[HSEsol] ordered InSe0.5S0.5, 2D sheet: theoretical band gap = 2.31 eV
[DFT-PBEsol] alpha-cristobalite GeO2 (P41212), -1.2% biaxial strain in the (001) plane: theoretical band gap = 3.39 eV [observed: unstrained GeO2 (rutile, P42/mnm): band gap = 4.6 eV (single crystal, spectroscopic ellipsometry)]
[DFT-PBEsol] YMn3V3Ge6 (P6mm): theoretical band gap = 0.00 eV
[GFN1-xTB (tight binding)] 14H-carborundum (P3m1), (10-10) biaxial strain, ε = +1.5%: theoretical band gap = 2.06 eV [observed: unstrained SiC (4H, P63mc): band gap = 3.26 eV (indirect)]
[DFT (LDA)] rhombohedral La2Au4HgGe (R-3m): theoretical band gap = 0.00 eV
[rev-vdW-DF2] orthorhombic gold dioxide (Cmcm), +3% biaxial strain in (001), no Poisson relaxation: theoretical band gap = 0.00 eV
[HSE06@PBE] hexagonal WSeTe (P-6m2): theoretical band gap = 1.14 eV
[HSE06@PBE] monoclinic ordered Si0.5Ge0.5 (Pm): theoretical band gap = 0.92 eV [observed: Si0.5Ge0.5 (alloy, amorphous): optical gap = 1.45 eV (film, hydrogenated a-Si,Ge:H, about 50 at.% Ge, glow discharge, Tauc plot)]
[HSE06@PBE] NaZnAs (P4/nmm): theoretical band gap = 1.20 eV
[DFT-PBE] rhombohedral ordered SnS0.4Se0.6 (R-3m), -3% strain along [100], no Poisson relaxation: theoretical band gap = 0.00 eV
[GFN1-xTB (tight binding)] willemite-II trisilicon tetranitride (I-43d), (111) biaxial strain, ε = -1.2%: theoretical band gap = 4.61 eV [observed: unstrained Si3N4 (amorphous): band gap = 5.0 eV (stoichiometric)]
[DFT-PBEsol] monoclinic Ag5In4Sn (Cm), (010) biaxial strain, ε = -1%: theoretical band gap = 0.00 eV
[SCAN] AuTe2I (Pmma), -2.4% uniaxial strain along [010]: theoretical band gap = 0.00 eV
[HSEsol] monoclinic ordered Ge0.375Si0.625 (Pm), uniaxial strain ∥ [100]: -0.8%: theoretical band gap = 0.72 eV
[HSEsol] tetragonal RbCuTiN2 (P-4m2): theoretical band gap = 1.85 eV
[HSE06@PBE] tetragonal NbNO (I4_1md), +3% biaxial strain in (001), no Poisson relaxation: theoretical band gap = 2.39 eV [observed: NbNO (P21/c): optical gap = 2.1 eV (at an unstated temperature, on a film)]
[WC] TaWS4, 2D sheet, biaxially strained in plane by +3.6%: theoretical band gap = 0.00 eV
[DFT-PBE] trigonal ordered Ge0.25Si0.75O2 (P321), +2% biaxial strain in (0001), no Poisson relaxation: theoretical band gap = 4.46 eV
[optB88-vdW] CdZnO2 (P-4m2): theoretical band gap = 0.00 eV
[DFT-PBE] K2Au2I3Br3 (Fmm2): theoretical band gap = 0.55 eV
[PBE0@PBE] Ga2AlInO6 (R3), at 6 GPa: theoretical band gap = 5.29 eV
[TASK] monoclinic ordered GeS0.375Se0.25Te0.375 (C2/m), P = 6 GPa: theoretical band gap = 0.00 eV
[DFT-r2SCAN] monoclinic ordered YIn1.5Al0.5N3 (Cm): theoretical band gap = 0.93 eV
[GW (G0W0@PBE)] tetragonal CsLiSnN2 (P-4m2), (001) biaxial strain, ε = -0.5%: theoretical band gap = 1.25 eV